Computed values

compound  space group  method  result  experiment
Li3Sc(BO3)2  P2_1/c, monoclinic  HSE06  computed smallest direct band-gap energy E_g,dir 6.75 eV  -
Cu2InAlTe4  I-4  HSE06  computed smallest direct band-gap energy E_g,dir 1.55 eV  -
LiAuCl2  P4_2/mcm, tetragonal  HSE06  computed smallest direct band-gap energy E_g,dir 3.81 eV  -
K3VO4 (tripotassium orthovanadate)  Cmc2_1, orthorhombic  HSE06  computed smallest direct band-gap energy E_g,dir 5.54 eV  -
CdZn3S4  P-43m, cubic  HSEsol  computed smallest direct band-gap energy E_g,dir 2.87 eV; theoretical density 4.42 g/cm^3; formation energy with respect to competing phases 16 meV atom⁻¹  Cd0.25Zn0.75S (alloy, P63mc): band gap 3.2 eV (film, optical absorption)
CsLu3O5  Pmmm, orthorhombic  HSE06  computed smallest direct band-gap energy E_g,dir 5.49 eV  -
Cs2SnGeBr6  Cm, monoclinic  HSE06  computed smallest direct band-gap energy E_g,dir 0.90 eV  Cs2SnGeBr6 (alloy, Pm-3m): band gap 1.9 eV (diffuse reflectance)
Na3GdCl6  R-3, rhombohedral  r2SCAN+rVV10  computed smallest direct band-gap energy E_g,dir 4.45 eV  -
PbBiO2Br (lead bismuth oxybromide)  Cmcm, orthorhombic  r2SCAN+rVV10  computed smallest direct band-gap energy E_g,dir 2.54 eV  PbBiO2Br (alloy, I4/mmm): band gap 2.47 eV (optical absorption edge)
CeSnI6  P-31c, trigonal  HSE06  computed smallest direct band-gap energy E_g,dir 1.03 eV  -
MgGeP2 (magnesium germanium diphosphide)  I-42d, tetragonal  HSE06  computed smallest direct band-gap energy E_g,dir 2.07 eV  MgGeP2 (sphalerite, F-43m): band gap 2.0 eV
Rh2O3(II)-type aluminum(III) oxide  -  HSE06  computed smallest direct band-gap energy E_g,dir 7.50 eV  Al2O3 (α, R-3c): band gap 8.7 eV (single crystal)